DFT results

[r2SCAN+rVV10] (11-20)-oriented Ba2CdZnO2S2 surface (space group No. 156), 8.2 Å film: electron affinity = 1.91 eV
[DFT-HSE06] YNi5B2 (space group No. 71), neutral B vacancy defect, 32-atom cell: density of states within about 0.4 eV of the Fermi level = 0.379 states/eV per atom
[DFT (LDA)] Ir2ZnGa (space group No. 225), neutral Ir vacancy defect, 32-atom cell: density of states within about 0.4 eV of the Fermi level = 0.345 states/eV per atom
[DFT-r2SCAN] MnNi3 (space group No. 139), neutral Mn antisite on the Ni site (site 2 of 2), 32-atom cell (remark: not the ground state): largest spin moment on one atom = 3.604 μB
[PET-OMAD-S (machine-learned potential)] CaMgZn2Al2 (space group No. 164), Ag at the Zn position, 1 in 12: substitution energy = -0.19 eV
[BEEF-vdW] As2SSe2 (space group No. 2): computed widest gap near the Fermi level = 0.457 eV, computed gap between filled and empty levels = 0.457 eV; vs lab value: As2SSe2 (amorphous): optical gap = 1.62 eV (298 K, photon energy where absorption coefficient is about 8 cm-1, optical transmission)
[PET-MAD-S 1.6 (machine-learned potential)] (001)-oriented Ra2AuO3 surface (space group No. 71), 6.7 Å film: surface energy = 0.42 J/m2
[DFT-PBEsol] BiGaO3 (space group Pcca), Zn substituting for Bi, 1 in 8: substitution energy = 1.49 eV
[GW (G0W0 from r2SCAN)] ScSeCl (space group No. 59): computed smallest direct gap = 3.030 eV
[DFT-PBEsol] HfTa3C2As2 (space group No. 156), Pb at the As position (next to 3 Hf and 3 Ta), 1 in 8: substitution energy = 2.65 eV
[BEEF-vdW] (10-10)-oriented YbNiAl surface (space group No. 189), 17.1 Å film: work function = 3.03 eV
[TM] HfAuAl (space group No. 187), neutral Au antisite on the Hf site, 36-atom cell: density of states within about 0.4 eV of the Fermi level = 0.502 states/eV per atom
[DFT-r2SCAN] Ta10W8CoRu (space group No. 139): density of states within about 0.4 eV of the Fermi level = 0.630 states/eV per atom, energy of mixing from Ta5W4Ru and Ta5W4Co in the P4/mmm structure = 7.497 meV/atom
[r2SCAN+D3(BJ)+SOC] (100)-oriented AgAl surface (space group No. 129), 8.6 Å film (remark: doubtful: it includes the strain energy of another functional's geometry): surface energy = 1.37 J/m2
[DFT-r2SCAN] Hf2MoSi2 (space group No. 127): energy of formation = -0.81 eV/atom
[DFT-PBEsol] (001)-oriented Pd6AuZn2 surface (space group No. 69), 12.0 Å film: surface energy = 1.80 J/m2
[DFT-r2SCAN] Hf2RuRh (space group No. 225): computed band gap = 0.00 eV
[DFT-HSE06] (010)-oriented Mo3CoNi2Si3 surface (space group No. 44), 6.1 Å film: work function = 4.76 eV
[DFT-r2SCAN] Cs2Se2O5 (space group No. 1), neutral Cs vacancy defect (7-fold site), 27-atom cell: net spin moment of the cell = 1 μB, largest spin moment on one atom = 0.144 μB
[DFT-HSE06] (100)-oriented Ba2InO3Br surface (space group No. 129), 10.6 Å film: computed band gap = 2.75 eV
[rVV10] H2VO3 (space group No. 15): largest spin moment on one atom = 0.762 μB
[DFT-r2SCAN] Mg3Nb6O11 (space group No. 164), Co at the Nb position, 1 in 12: lattice constant a = 6.023 Å, lattice constant c = 7.432 Å, mean distance from the doped site to its 5 nearest neighbours = 2.186 Å, change in volume per atom = -1.039 %
[DFT-HSE06] HfSn2S2Se4, neutral Se vacancy defect (next to 2 Hf and 1 Sn) in a sheet, 27-atom cell (remark: doubtful): ionization energy = 6.23 eV
[DFT-r2SCAN] Hf7TiC6N2 (space group No. 8): lattice constant a = 21.20 Å, lattice constant b = 3.245 Å, lattice constant c = 5.618 Å
[DFT-HSE06] InGa3Sb4 (space group P3m1), neutral Ga-on-In antisite, 32-atom cell, from the pure elements (remark: doubtful: it includes the strain energy of another functional's geometry): defect formation energy = -0.16 eV
[DFT-HSE06] CdHg3SeTe3 (space group Amm2), Bi substituting for Hg (next to 1 Se and 3 Te), 1 in 12 (remark: doubtful: it includes the strain energy of another functional's geometry): substitution energy = 1.36 eV
[DFT-PBEsol] AgBS2 (space group No. 122): elastic Debye temperature = 283.9 K
[DFT-HSE06] NbB2 (space group P-3m1), Pb substituting for Nb, 1 in 18: substitution energy = 8.82 eV
[vdW-DF-cx] hexagonal perovskite Ba5Ta4O15, Pb at the Ta position (3-fold site), 1 in 4: computed widest gap near the Fermi level = 2.037 eV, computed gap between filled and empty levels = 0.000 eV; vs lab value: undoped Ba5Ta4O15 (P-3m1): band gap = 3.98 eV (powder, UV-vis diffuse reflectance)
[DFT-HSE06] HgTl, (110) slab, about 11 Å thick, with Zn for the outermost Hg: work function = 3.74 eV
[DFT-r2SCAN] Fe5Pt2PdNi2 (space group No. 47): density of states within about 0.2 eV of the Fermi level = 0.565 states/eV per atom, spin polarisation near the Fermi level = -53.14 %, largest spin moment on one atom = 3.128 μB
[DFT-r2SCAN] InGa7P2As6 (space group No. 35), neutral As vacancy defect (site 2 of 3), 32-atom cell, from the pure elements: defect formation energy = 2.98 eV